First-principles data

With vdW-DF, we obtain for Hf₃Zr₂MnGaSb₂ (space group Amm2, #38) (without spin polarization) (remark: doubtful: it includes the strain energy of another functional's geometry) an energy relative to the ferromagnetic start of 1144 meV per Mn atom.

Calculations on CaMg₃Ge₈O₂₀ (space group Pm, #6) with mBJ yield a calculated smallest direct gap of 4.909 eV.

Calculations on CaNi4In2Sn (space group R-3m) with BLYP yield a density of states within about 0.2 eV of the Fermi level of 0.512 states/eV per atom.

Calculations on ordered In₀.₅Sc₀.₅N (space group P3̄m1, #164) (P3̄m1 atomic arrangement with 50% mixed pairs) with N12 yield a volume of 14 Å³ per atom.

Calculations on Ag₄AuSnSb₂ (space group P4̄m2, #115) with r2SCAN yield a density of states within about 0.2 eV of the Fermi level of 0.314 states/eV per atom.

With DD-RSH-CAM, we obtain for carbon ditelluride (space group P4₂/mnm, #136) a calculated band gap of 1.5 eV.

Calculations on wurtzite zinc telluride with WC yield an electron effective mass of 0.08 electron masses. Experiment gives ZnTe (F-43m) an electron mass of 0.12 m_e (average weighted mass).

With PET-OMat-S (machine-learned potential), we obtain for YIn₃C₃ (space group P6₃/mmc, #194) a formation energy of 0.5 eV per atom.

Calculations on PbSn₂HgTe₄ (space group P2/m, #10) with r2SCAN yield a volume of 32 Å³ per atom.

With PBEsol, we obtain for K3TeO3F3 (space group R3) a calculated band gap of 2.7 eV.

Calculations on L12 TiPd3 (space group Pm-3m) with SevenNet-l3i5 (machine-learned potential) yield a volume of 15 Å³ per atom. Measurements on it find a volume of 13.94 Å³/atom (diffraction).

With PET-OMat-S (machine-learned potential), we obtain for Ru₃Ni (space group P4/mmm, #123) a shear modulus (Hill average) of 141.2 GPa, a Young's modulus (Hill average) of 358.8 GPa, an elastic constant C11 of 479.6 GPa, an elastic constant C12 of 110.8 GPa, an elastic constant C13 of 207.2 GPa and an elastic constant C33 of 342.9 GPa.

With PET-MAD-S 1.6 (machine-learned potential), we obtain for SnZn5S2Se4 (space group C2/m) a lowest optical phonon at the zone centre (negative if imaginary) of -63.64 cm⁻¹.

Calculations on Sr₂CaGa₂As₄ (space group C2/m, #12) ((001) in-plane biaxial strain of -1.2%) with HSE06 yield a calculated smallest direct gap of 0.461 eV.

Calculations on LuHO2 (space group P21/m) with HSE06 yield a calculated band gap of 5.6 eV.

Calculations on Pt₄Ni₅ (space group I4/mmm, #139) ((001) in-plane biaxial strain of -0.8%) with PBEsol yield a magnetic moment of 0.5 μB per atom.